[r2SCAN] K₂Hg(BrO₃)₂(NO₃)₂ (Pnnm, no. 58): volume = 15.1 Å³/atom; vs lab value: volume 15.30 Å³/atom (diffraction)
[r2SCAN] Pd₈InGe₂ (Immm, no. 71): electrons per atom (filled shells, Ge 4s) = 1.4, band centre from the Fermi level (filled shells, Ge 4s) = -9.29 eV, electrons per atom (filled shells, Ge 4p) = 2.7, band centre from the Fermi level (filled shells, Ge 4p) = -4.18 eV